Computed values

Formula; Case; lab value; Functional; Remark; Result
W(110) (clean surface); "F atom (bonded to Mo; one of 3 alike) of intact adsorbed MoF6, coverage 0.88 per nm²"; -; r²SCAN+rVV10; "partly dissociated, with a bond stretched by over 18%; at best metastable, as a reacted form is lower"; "bond length F-Mo 1.86 Å; height above the adsorbate-free surface's top heavy atom 3.4 Å"
surface step SiHOC(CH₃)(CHC(CH₃)(O))* → acac* + SiH* on the Co/Si-terminated CoSi(100) surface; acac: acetylacetonate; -; optB88-vdW//rev-vdW-DF2; not checked against measurements; reaction energy (each species adsorbed separately) 0.41 eV
[Si(C₂O₄)(OH)₄]2− in water; "octahedral, singlet, ligand bound by 2 carboxyl O; ligand, in any protonation state: oxalate"; -; ωB97M-V/SMD//B3LYP-D4 with 12 explicit outer waters; -; total intrinsic atomic orbital charge on the outer waters -0.56 e
the gas-phase dissociative ionization e⁻ + AlCl(AsH3) → Al(AsH3) + Cl⁺ + 2 e⁻; -; -; r²SCAN-D4//ωB97X-D3(BJ); not checked against measurements; thermochemical threshold energy at 0 K 17.94 eV
the gas-phase reaction InEt → InH + C2H4; -; -; CCSD(T)//PBE0-D3(BJ); not checked against measurements; reaction enthalpy at 298 K 99.9 kJ/mol
the gas-phase reaction Nb(N(CH3)2)5 → Nb(N(CH3)2)4 + N(CH3)2; -; -; a collision-limit estimate on ωB97M(2)//PBE0-D3(BJ) with Lindemann falloff; not checked against measurements; log10 of an upper bound on the rate constant in s⁻¹ (300 °C, in 100 Pa of N2) -0.5
gaseous AlH2(nBu); name: butyldihydridoaluminium; -; PBE0-D3(BJ)//ωB97X-D3(BJ); not checked against measurements; "adiabatic electron affinity 0.30 eV; anion vertical detachment energy 0.99 eV"
cleavage of CH₂CCHC* into CH₂C* and CHC* on PtSi(011) terminated by Si (axis convention b < a < c); -; -; optB88-vdW//rev-vdW-DF2; "not checked against measurements; the surface itself rearranges"; reaction energy (each species adsorbed separately) 0.80 eV
w-GaN:Dy with Dy at 25% of cation sites; stress-free, one quasi-random Ga36Dy12N48 cell, single domain; -; r²SCAN+rVV10; not checked against measurements; "elastic constant C11 261 GPa; elastic constant C12 131 GPa; elastic constant C13 116 GPa; elastic constant C33 254 GPa; elastic constant C44 69 GPa"
the reaction CHC(C)O* + O* → CC(C)O* + OH* on Ru(10-15); -; -; rev-vdW-DF2; this method missed its lab check; activation barrier from the separately adsorbed reactants 1.67 eV
a-InGaZnO₄ at a low density of 5.53 g/cm³; "Ga atom (bonded to 4 O; 3.82 Å from the defect) at an O vacancy holding two H (charge 0; as two H on metals; the missing O was bonded to 1 In and 2 Ga; nearest metals Ga at 1.6 Å, In at 2.2 Å, Ga at 2.5 Å, Zn at 2.9 Å and Ga at 3.6 Å)"; -; HSE06 on r²SCAN geometries; "such values missed their lab check; a learned potential made the glass"; quadrupole coupling C_Q of ⁷¹Ga -11.2 MHz
adsorbate-free MgO(100); reaction Mg(CF3COO)* + CF3COOH(g) → Mg(CF3COO)2* + H* (on O) at a top Mg atom (originally bonded to 5 O), 1.41 nm² cell; -; rev-vdW-DF2//r²SCAN+rVV10; "not checked against measurements; a state may be metastable"; reaction energy of the ligand's uptake -0.85 eV
amorphous In-Ga-Zn oxide (In:Ga:Zn = 1:4:1); "O atom (neighbours Ga at 1.83 Å (which has 4 O), Ga at 1.86 Å (4 O); H at 2.22 Å; 2.22 Å from the defect) at interstitial H (charge 0; as H on metal; nearest metals Zn at 1.7 Å, Ga at 2.1 Å, Ga at 2.6 Å, Ga at 2.7 Å and Ga at 3.1 Å)"; -; r²SCAN; "a learned potential made the glass; this form is never the stable one in HSE06"; "isotropic ¹⁷O hyperfine coupling -32.7 MHz; principal ¹⁷O hyperfine value (smallest in size) -17.3 MHz; principal ¹⁷O hyperfine value (middle in size) -17.7 MHz; principal ¹⁷O hyperfine value (largest in size) -63.2 MHz"
bare bixbyite Y2O3(111); etch step Cl2(g) → Cl (on 1 O) + Cl (on 3 Y) (Cl2 breaking its Cl-Cl bond), 1.94 nm² cell; -; rev-vdW-DF2//r²SCAN+rVV10; not checked against measurements; reaction energy (from the separated reactants to the product) -2.13 eV
As(OEt)3 adsorbed on α-cristobalite SiO2(101) with 4.9 single silanols per nm²; coverage 0.61 per nm², intact; -; RPBE-D3//r²SCAN+rVV10; the same calculation in r2SCAN+rVV10 missed its lab check; adsorption energy (negative if bound) -1.01 eV
the gas-phase reaction ReO3I → ReO3 + I; -; -; r²SCAN-D4//PBE0-D3(BJ); -; bond dissociation enthalpy at 298 K 292.7 kJ/mol
the aqueous cleavage of the Ge-O bond of Ge(OH)3-OH by HF; 3 further explicit waters, etchant at 1 mol/L, associative path; -; LC-ωPBE-D3(BJ)/SMD//B3LYP-D4; "this method missed its lab check; in ωB97M-V/SMD it lies below a neighboring minimum, so is no barrier from that side"; Gibbs energy of the second transition state relative to the separated reactants (H transfer, 25 °C) 15.5 kJ/mol
gas-phase reaction [Ba(NEt2)2]2 → 2 Ba(NEt2)2; -; -; a collision-limit estimate on ωB97M-V//PBE0-D3(BJ); not checked against measurements; "log10 of an upper bound on the high-pressure rate constant in s⁻¹ (200 °C) -0.9; log10 of an upper bound on the high-pressure rate constant in s⁻¹ (300 °C) 3.0; log10 of an upper bound on the high-pressure rate constant in s⁻¹ (400 °C) 5.8"
gaseous PtHMe3; name: hydridotrimethylplatinum; -; ωB97M-V//ωB97X-D3(BJ); not checked against measurements; "vertical ionization energy 8.45 eV; adiabatic ionization energy 7.77 eV; vertical electron affinity 0.58 eV; adiabatic electron affinity 1.62 eV; anion vertical detachment energy 2.56 eV"
rutile cell of 16 TiO₂ formula units with 2 Ti replaced with Er and 1 O atom removed; lowest arrangement found, stress-free, space group P1; -; DD-PBE0 on r²SCAN+rVV10 geometries; "not checked against measurements; the rutile cell can't hold a distortion that may lower it; 4f levels left out"; calculated band gap 3.54 eV
B11 ZrAg; -; a = 3.468, c = 6.603 Å (diffraction); r²SCAN; -; "lattice constant a 3.479 Å; lattice constant c 6.611 Å"
the reaction RuCl2(CO)3* + AlH3* → RuCl(CO)3* + AlH3Cl* on Al-terminated RuAl(100); -; -; optB88-vdW//rev-vdW-DF2; "the same calculation in rev-vdW-DF2 missed its lab check; no saddle, as the path falls straight to the products"; energy of the proposed path's top above the separately adsorbed reactants 0.27 eV
O at an interstitial site in amorphous In-Ga oxide (In:Ga = 3:1 at. ratio); at a site where it rests at charge 0 as a peroxide ion, with O bonded to In at 2.23 Å, In at 2.24 Å, and O bonded to In at 2.07 Å, In at 2.17 Å; -; r²SCAN; "a learned potential made the glass; not checked against measurements, and a related check on crystals missed; a single hole may be bound too weakly; one site in one model"; "transition level below conduction band (0/-1) 0.06 eV; transition level below conduction band (-1/-2) 0.80 eV; transition level above valence band (0/-1) 1.25 eV; transition level above valence band (-1/-2) 0.51 eV"
gas-phase reaction SiH3(NEtMe) → SiH4 + MeN=CHMe; -; -; ωB97M-V//PBE0-D3(BJ); not checked against measurements; "activation enthalpy at 298 K (one step) 300.1 kJ/mol; Gibbs energy of activation at 298 K and 1 bar (one step) 301 kJ/mol; Gibbs energy of activation at 500 K and 1 bar (one step) 301 kJ/mol; Gibbs energy of activation at 700 K and 1 bar (one step) 301 kJ/mol"